Computed values

## rhombohedral CaLaPTe (R3m, no. 160), (11-20) surface, slab thickness = 19.5 Å
HSE12 results
calculated band gap: 1.5 eV

## orthorhombic AsBa4H2Sb (Imma, no. 74)
hybrid DFT (HSE06) results
calculated band gap: 1.3 eV

## hexagonal GaN (P-6m2, no. 187)
hybrid DFT (HSE06) results
calculated band gap: 2.6 eV
lab value: GaN (P63mc): band gap 3.34 eV

## L12 Cu3Pd (Pm-3m, no. 221), (3 1 1) surface, slab thickness = 6.6 Å
r²SCAN+SOC results
calculated band gap: 0.0 eV
lab value: bulk Cu3Pd (Fm-3m): band gap 0 eV (a metal, no gap)

## WNi4 (C2/m)
HISS results
remark: doubtful: it relaxed to a cell whose proportions differ from the given one's by over 8%
calculated band gap: 0.0 eV

## rhombohedral Br2CaHg (R-3m, no. 166), (11-20) surface, slab thickness = 8.3 Å
DFT (r2SCAN) results
calculated band gap: 2.7 eV

## orthorhombic FeNi5 (Cmmm, no. 65), (0 1 0) surface, slab thickness = 5.2 Å
DFT (r2SCAN) results
calculated band gap: 0.0 eV

## rhombohedral As3Cd2KMg2 (R-3m, no. 166), (11-20) surface, slab thickness = 11.0 Å
HISS results
calculated band gap: 1.5 eV

## Ti2Pt, (100) film, about 8 Å thick, with Ag for the outermost Pt
MS0 results
calculated band gap: 0.0 eV

## Hf2VSnS8 (P2/m), sheet, 1 layer
r²SCAN+D3(BJ) results
calculated band gap: 0.3 eV

## Ta2Co3Cu3 (Cm), (010) surface, 9.0 Å film
hybrid DFT (HSE06) results
calculated band gap: 0.0 eV

## CsHg2InSe4 (I222), (010) surface, 12.6 Å film
SOGGA results
calculated band gap: 1.7 eV

## GdRuO4 (P21/c)
hybrid DFT (HSE06) results
remark: not the ground state; doubtful
calculated band gap: 1.2 eV

## rhombohedral AuK5P2 (R-3m, no. 166)
hybrid DFT (HSE06) results
calculated band gap: 1.8 eV

## orthorhombic Ge2Sc (Fddd, no. 70)
DFT (PBEsol) results
calculated band gap: 0.0 eV
lab value: Ge2Sc (Cmcm): band gap 0 eV (a metal, no gap)

## orthorhombic CoGe2IrTa2 (Pmc21, no. 26)
DFT (r2SCAN) results
calculated band gap: 0.0 eV

## Mg4Rh2SnGe (P-6m2)
AM05 results
calculated band gap: 0.0 eV

## tetragonal ordered Ba0.5Sr0.25Ca0.25 (P4mm, no. 99), (1 1 0) surface, slab thickness = 6.8 Å
HISS+SOC results
calculated band gap: 0.0 eV

## SrCa2Au3 (P4/mmm), (101) surface, 6.9 Å film
hybrid DFT (HSE06) results
calculated band gap: 0.0 eV

## CdHg4SSe4 (I-4m2), (100) surface, 6.4 Å film
DFT (PBEsol) results
calculated band gap: 0.8 eV

## monoclinic SSe2Y2 (C2/m, no. 12)
PBEsol0 results
calculated band gap: 2.8 eV

## monoclinic Na2Ni2S4Ti (C2/m, no. 12), (0 1 0) surface, slab thickness = 3.5 Å
hybrid DFT (HSE06) results
calculated band gap: 1.5 eV

## BaPb2C2O6F2 (R-3m), sheet, 2 layers
hybrid DFT (HSE06) results
calculated band gap: 4.9 eV

## orthorhombic Ag2GeSTe2 (Cmc21, no. 36)
HSEsol results
calculated band gap: 0.6 eV

## tetragonal Sc4SrZn5 (P4/mmm, no. 123), (1 1 0) surface, slab thickness = 4.8 Å
DFT (PBEsol) results
calculated band gap: 0.0 eV

## trigonal As3Ga4In2Sb3 (P31m, no. 157)
hybrid DFT (HSE06) results
calculated band gap: 0.3 eV

## orthorhombic BaIn (Cmcm, no. 63), (0 0 1) surface, slab thickness = 11.0 Å
hybrid DFT (HSE06) results
calculated band gap: 0.0 eV

## L12 Mn3Sb (Pm-3m, no. 221), (1 1 1) surface, slab thickness = 4.3 Å
rev-vdW-DF2 results
calculated band gap: 0.0 eV

## monoclinic I4In2Sr (C2/m, no. 12), (0 0 1) surface, slab thickness = 16.4 Å
r²SCAN-L results
calculated band gap: 2.8 eV

## trigonal AgCu2Sb2Sr (P-3m1, no. 164), (10-10) surface, slab thickness = 15.2 Å
hybrid DFT (HSE06) results
calculated band gap: 0.0 eV

## trigonal Ga2LaNi2Sc (P-3m1, no. 164)
hybrid DFT (HSE06) results
calculated band gap: 0.0 eV

## orthorhombic RuV4W (Cmmm, no. 65)
TM results
calculated band gap: 0.0 eV